DFT results

compound & space group & system & functional & remark & calculated E$_{gap}$ [eV] & measured \\
\hline
ordered ZnSe$_{0.25}$Te$_{0.5}$S$_{0.25}$ & Cm & - & DD-r²SCANH & - & 2.17 & - \\
RhNaSe$_2$(11$\bar{2}$0) & R$\bar{3}$m & 7.6 Å film & HSE06 & - & 0.92 & - \\
Hf2ZrS3Se3 & P31m & sheet, 2 layers & HSE06+D3 & doubtful: the run may have ended in a false, metastable or unconverged electronic or spin state & 1.45 & - \\
ordered WS$_{1.5}$Te$_{0.5}$ & C2/m & two-dimensional (2D) nanosheet, 2 layers & HSE06+D3(BJ) & - & 1.45 & - \\
TaCu2Al & P4mm & (110) surface, 4.0 Å film & HISS & - & 0.00 & - \\
Ce1 Co2 Ge2 & No. 139 & - & PBEsol+SOC & - & 0.00 & - \\
CoRuHfSc(110) & F$\bar{4}$3m & 4.4 Å film & HSE06 & - & 0.00 & - \\
ScMoO4F & C2/m & (110) surface, 10.5 Å film & PBEsol & - & 3.61 & - \\
Al$_3$Ag$_4$(100) & Immm & 7.6 Å film & r²SCAN & - & 0.00 & - \\
ordered In$_{0.5}$Al$_{0.5}$P(110) & I$\bar{4}$2d & 4.0 Å film & PBEsol & - & 1.95 & In0.5Al0.5P (zincblende random alloy, F-43m): smallest direct gap 2.6 eV (film, low-temperature optical absorption) \\
Ga$_6$YCa$_2$ & - & film with its surfaces parallel to the (10$\bar{1}$0) planes, about 13 Å thick ({11-20} on the underlying hexagonal axes), with Cd for the outermost Ca & HSE12s+SOC & - & 0.00 & - \\
SrO$_2$ & - & film with its surfaces parallel to the (100) planes, about 10 Å thick & optB86b-vdW & - & 2.20 & - \\
GaCuZr & F$\bar{4}$3m & - & r²SCAN & - & 0.00 & - \\
ordered Mg$_{0.5}$Cd$_{0.25}$Zn$_{0.25}$Se & Cm & - & HSE06 & - & 2.59 & - \\
TlBaSb & P6$_3$mc & - & HSE06 & - & 1.14 & - \\
L21 Ru$_2$TiSi(110) & - & 14.7 Å film & HSE06 & - & 0.00 & bulk Ru2TiSi (Fm-3m): band gap 0.24 eV (polycrystal) \\
Co2WSi2 & I4/mmm & - & HSE12s & - & 0.00 & - \\
Ga3PAs2 & C2221 & - & WC & - & 0.80 & - \\
ordered Ba$_{0.8}$Ca$_{0.2}$Te & R$\bar{3}$m & - & r²SCAN+SOC & - & 1.65 & - \\
ordered Sr$_2$Mg$_{0.5}$Zn$_{0.5}$Sb$_{1.5}$As$_{0.5}$ & Cm & - & HSE06 & - & 1.25 & - \\
CoTa$_2$Si$_2$ & Immm & - & HSE06 & - & 0.00 & - \\
Tl$_2$YNaCl$_6$(11$\bar{2}$0) & R$\bar{3}$ & 15.0 Å film & HISS & - & 5.11 & - \\
Pt$_6$Rh$_3$CoLa$_2$ & C2/m & - & HSE06 & not the ground state & 0.00 & - \\
C$_{2}$MnO$_{6}$ & R$\bar{3}$, No. 148 & free-standing 2D crystal, 1 layer thick & HSE06 & - & 3.34 & - \\